Computed values

r²SCAN+rVV10 run on rhombohedral F6FeK (space group R-3m) finished: net magnetic moment μ = 0.38 μB per atom
GGA-PBEsol run on tetragonal AlIrRhSc (space group I-4m2) finished: volume per atom = 14.6 Å^3/atom
HSE06 hybrid DFT run on tetragonal Al2AsBP2 (space group I-4m2) finished: calculated band gap E_g = 1.49 eV
GGA-PBEsol run on orthorhombic Ni3Ta (space group Pmmn) finished: lowest Γ-point phonon frequency excluding acoustic modes (imaginary reported as negative) = 111.0 cm-1
rev-vdW-DF2 run on rhombohedral CdPb4STe4 (space group R3m), strained +3.6% in shear between [11-20] and [1-100] finished: strain energy = 2.116 meV/atom, shear stress = 0.563 GPa
GGA-PBEsol run on tetragonal PtRh2V3 (space group P4/mmm) finished: lowest Γ-point phonon frequency excluding acoustic modes (imaginary reported as negative) = 83.17 cm-1
HSE06 hybrid DFT run on hexagonal InSnZn6 (space group P-6m2) (remark: doubtful) finished: DOS near E_F (about ±0.2 eV) = 0.280 states/eV per atom
HSE06 hybrid DFT run on orthorhombic Pb3Se4Sr (space group Cmmm) finished: volume per atom = 29.8 Å^3/atom
GGA-PBEsol run on orthorhombic Bi2NbTa (space group Pmm2), (010) in-plane biaxial strain of +1% (remark: without LO-TO splitting) finished: ω_max(Γ) = 213 cm-1
GGA-PBEsol run on β-nickel monoaluminide, -2% uniaxial strain parallel to [110] finished: volume per atom = 11.6 Å^3/atom [observed: unstrained NiAl (Pm-3m): volume 11.96 Å³/atom (diffraction)]
r2SCAN meta-GGA run on tetragonal Cl4O2Rb2Ru (space group I4/mmm) finished: D_calc = 3.171 g/cc, mean nearest-neighbour (NN) spacing = 2.400 angstrom, a-axis length = 7.165 angstrom, unit-cell edge length c = 9.096 angstrom, mean distance between the rubidium site and the 12 closest atoms = 3.480 angstrom
vdW-DF3-opt2 run on tetragonal MgMoTi2 (space group P4/mmm) finished: volume per atom = 17.4 Å^3/atom